First-principles data

Formula; Symmetry; System; Functional; Remark; Average volume per atom [Å3/atom]; experimental value
MoN2; P6_3/mmc, no. 194; +1.6% [1-100] uniaxial strain; PET-OMat-S (machine-learned potential); -; 9.7; -
BiIS; C2/m, no. 12; -; HSE06+D3(BJ); -; 29.0; BiIS (Pnma): volume = 29.62 Å³/atom (diffraction)
Ag2In2S3Se; C2, no. 5; -; PET-MAD-S 1.6 (machine-learned potential); -; 25.4; -
Hf2Ni2Sn; Cmmm, no. 65; -; HSE06 hybrid DFT; -; 17.2; -
InGa2P2As; I-4m2; -; optB88-vdW; -; 23.5; -
CsHSe; R3m; -; r2SCAN meta-GGA; -; 34.3; -
AlN; Fm-3m, no. 225; P = 20 GPa; PET-OMat-S (machine-learned potential); -; 7.8; AlN (P63mc) at ambient pressure: volume = 10.43 Å³/atom (diffraction)
CoFe7; Fm-3m, no. 225; -; r2SCAN meta-GGA; doubtful; 11.9; -
Br4CsOTa; C2, no. 5; -; r2SCAN meta-GGA; -; 31.0; -
chalcopyrite As2CdGe; -; -; DFT-LDA; -; 24.5; -
CuNb2OS5; P1, no. 1; +4.5% [010] uniaxial strain; r2SCAN+rVV10; -; 21.1; -
AlB2-type B2Ta; -; -; MS1; -; 9.1; volume = 8.98 Å³/atom (diffraction)
AsBi2In4P; I-4, no. 82; -; r2SCAN meta-GGA; -; 32.3; -
Mo2NbTa4; Cmmm, no. 65; -; HSE12; -; 17.7; -
As2Be2Sr; I4/mmm, no. 139; -; PET-MAD-S 1.6 (machine-learned potential); -; 18.6; -
IrNi3; Pm-3m, no. 221; -; DFT (PBEsol); -; 11.3; -
Mo2N4TaW; P-3m1, no. 164; P = 3 GPa; SevenNet-0 (machine-learned potential); -; 10.4; -
Al4CdRhY2; Amm2, no. 38; -; DFT (PBEsol); -; 19.1; -
Pt2SSe; P-4m2, no. 115; -; PET-OMAD-S (machine-learned potential); -; 19.8; -
AlLa2Mg; Fm-3m, no. 225; -; CHGNet 0.3.0 (machine-learned potential); -; 29.3; -
AgNiTi2; Fm-3m, no. 225; -; r2SCAN meta-GGA; -; 15.3; -
Ga2Ni2Pb; P-3m1, no. 164; -; r2SCAN meta-GGA; -; 16.1; -
BiGeSbSe4; R3m, no. 160; -; r2SCAN+rVV10; -; 26.6; -
AgCdFSe; P4/nmm, no. 129; -; DFT (PBEsol); -; 17.2; -
HfN2Ti2; Immm, no. 71; -; DFT-LDA; -; 11.8; -
Rh3Sb; Pm-3m, no. 221; (001) biaxial strain, ε = +1.2%; HISS; -; 14.9; -
As4Be2SiSn; I-4, no. 82; (110) biaxial strain, ε = -0.8%; r2SCAN meta-GGA; -; 20.3; -
CsNaO2Zn; C2/c, no. 15; -; DFT (PBEsol); -; 16.4; -
HfNiS4Zr; Cm, no. 8; (001) biaxial strain, ε = +2%; PET-OMat-S+D3(BJ) (machine-learned potential); -; 18.8; -
KLiNb2O6; R3; -; TM; -; 12.4; -
LaLu3O6; Pmn2_1, no. 31; (100) biaxial strain, ε = -1%; DFT (PBEsol); -; 12.5; -
Ga2LaPt2Sc; P-3m1, no. 164; -; SCAN+rVV10; -; 19.4; -